First-principles data

DFT-PBEsol gives rhombohedral PtCo₂Fe₅ in R3m (ε_biax = +1.5% in the (0001) plane) a relative change in the (0001) interplanar spacing of -0.901 %.
SevenNet-0+D3(BJ) (machine-learned potential) predicts that C7H4BrNS in P21 has a formation energy from the elements of 0.00 eV atom⁻¹.
DFT-r2SCAN gives rhombohedral SbAl₂B₂As₅ in R3m a volume of 20.6 Å³ per atom.
HSE06+D3 gives monoclinic niobium oxydibromide in C2 an a-axis length of 14.35 angstrom, a cell length b of 3.873 angstrom, a lattice parameter c of 6.988 angstrom, a density of 4.763 g/cm^3, a mean nearest-neighbour distance of 2.205 angstrom and an interaxial angle β in the conventional cell of 105.2 °.
DFT-r2SCAN gives rhombohedral LiK₂Rb₃Sb₂ in R3̄m an elastic tensor component C33 of 32.78 GPa, an elastic tensor component C44 of 2.55 GPa, a Poisson's ratio (Hill) of 0.301, a longitudinal wave speed cL in a polycrystal of 2.634 km/s, a speed of sound (shear waves, polycrystal) of 1.405 km/s and a ΘD (elastic) of 136.9 K.
DFT-HSE06 gives monoclinic Sn₃In₃Ir₄ in P2/m a lowest optical phonon frequency at Γ (imaginary shown as negative) of 64.70 cm⁻¹.
DFT-PBEsol predicts that CsTlIn2ICl3 in Cm has an electron effective mass m* of 0.71 m0.
DFT-PBEsol gives orthorhombic Ga₂AlN₃ in Cmc2₁ (-4.5% axial strain along [001] at fixed cross-section) a calculated bandgap energy of 2.82 eV. Experimentally, Ga2AlN3 (alloy, P63mc) has a band gap of 4.09 eV (film, photoluminescence peak).
DFT-r2SCAN predicts that trigonal InPd₆La₂ in P3̄m1 has a calculated bandgap energy of 0.00 eV.
PET-OMAD-S (machine-learned potential) predicts that tetragonal PtIr₂Zr in P4/mmm has a lowest optical phonon frequency at Γ (imaginary shown as negative) of 131.3 cm⁻¹.
rMS-RPBEl predicts that monoclinic Al₄PtNi₇ in Pm (remark: doubtful: it includes the strain energy of another functional's geometry) has a formation energy from the elements of -0.58 eV atom⁻¹.
DFT-HSE06 predicts that ScSi2 in Cmcm (+4.5% shear strain between [010] and [100]) has a density of states N(E) averaged over approximately EF ± 0.2 eV of 0.298 states/eV per atom, a strain energy Es of 9.536 meV per atom and a shear stress of 4.000 GPa.
PET-OMAD-S (machine-learned potential) predicts that orthorhombic IrTi₂WO₈ in Cmm2 (uniaxial strain ∥ [001]: +1.5%) has a volume of 10.7 Å³ per atom.
DFT-r2SCAN gives cubic Ga₄Co₄Fe₄NbTa₃ in P4̄3m (+3% biaxial (111) strain at constant perpendicular cell length) a net magnetization of 0.27 μ_B/atom.
DFT-r2SCAN predicts that orthorhombic HgAu₂SiSe₄ in Pmn2₁ has a formation energy from the elements of -0.20 eV atom⁻¹.
rVV10 predicts that monoclinic C₂H₈CoN₂O₄Te₂ in P2₁/c (at 8 gigapascals) has a largest on-site spin moment of 0.877 Bohr magnetons.
DFT-PBEsol predicts that moganite (silicon(IV) oxide) (ε_biax = -0.8% in the (010) plane) has an electron effective mass m* of 0.50 m0. In the lab, SiO2 (amorphous) shows an electron mass of 0.5 m_e (film, tunnelling effective mass, thermally grown thin oxide, Fowler-Nordheim tunnelling).
DFT-r2SCAN predicts that hexagonal tungsten monocarbide in P6̄m2 (uniaxial strain ∥ [11̄00]: -2.4%) has a calculated bandgap energy of 0.00 eV. Experimentally, unstrained WC (P-6m2) has a band gap of 0 eV (a metal, no gap).
DFT-r2SCAN gives orthorhombic SnAl₂PbO₆ in Amm2 a calculated bandgap energy of 1.76 eV.
DFT-PBEsol gives monoclinic Sn₃Ge₅S₈ in Cm (Cm chemical order, 12% hetero-pairs) a formation energy from the elements of -0.35 eV atom⁻¹.
rVV10 gives triclinic C₃₄H₂₀F₄O₂ in P1̄ (remark: doubtful) a hole conductivity effective mass (directional harmonic mean) of 1.912 m0.
WC predicts that trigonal Ti₂HfC₂ in P3m1 (at 10 gigapascals) has a density of states N(E) averaged over approximately EF ± 0.2 eV of 0.368 states/eV per atom.
DFT-r2SCAN gives trigonal CrAg₂O₂ in P3̄m1 (spin-parallel state) a density of states N(E) averaged over approximately EF ± 0.4 eV of 0.348 states/eV per atom, a degree of spin polarisation around EF of 85.20 % and a largest on-site spin moment of 2.745 Bohr magnetons.
DFT-PBEsol gives gamma-trititanium pentaoxide in C2/c (uniaxial strain ∥ [100]: -1.2%) a density of states N(E) averaged over approximately EF ± 0.4 eV of 0.688 states/eV per atom, a strain energy Es of 0.759 meV per atom and a uniaxial stress (tension positive) of -1.940 GPa.
r²SCAN+SOC predicts that YC in P63/mmc has a density of states N(E) averaged over approximately EF ± 0.2 eV of 1.008 states/eV per atom, a Fermi velocity averaged over the Fermi surface of 2.995 10⁵ m/s and a structural energy difference relative to the Cmcm form of 247.6 meV per atom.
DFT-PBEsol predicts that rhombohedral Cu₄Ag₂Ni in R3m (at 5 gigapascals) has a density of states N(E) averaged over approximately EF ± 0.2 eV of 0.438 states/eV per atom and a largest on-site spin moment of 0.000 Bohr magnetons.
DFT-PBEsol gives triclinic GaAlIn₂Se₄ in P1 (ε_biax = +0.8% in the (010) plane) a hole conductivity effective mass (directional harmonic mean) of 0.306 m0, a strain energy Es of 0.516 meV per atom and a direction-averaged in-plane stress σip (positive for tension) of 0.439 GPa.
DFT-r2SCAN predicts that monoclinic V₇NbB₈ in C2 has a density of states N(E) averaged over approximately EF ± 0.4 eV of 0.340 states/eV per atom.
DFT-r2SCAN predicts that tetragonal HgCuAgGeTe₄ in I4̄ (uniaxial strain ∥ [110]: +1.6%) has a strain energy Es of 1.064 meV per atom and a uniaxial stress (tension positive) of 0.739 GPa.
MVS gives tetragonal LiSc₂Mg₂ in I4/mmm (ε_biax = +3% in the (100) plane) (remark: doubtful: the average over energy may be far from the value at the Fermi level itself, and can even change the other way) a density of states N(E) averaged over approximately EF ± 0.2 eV of 0.770 states/eV per atom.
DFT-PBEsol predicts that SnZn5S3TeSe2 in Cm has an electron effective mass m* of 0.47 m0.
r²SCAN+D3(BJ) predicts that trigonal NbSSe in P3m1 has a volume of 20.7 Å³ per atom.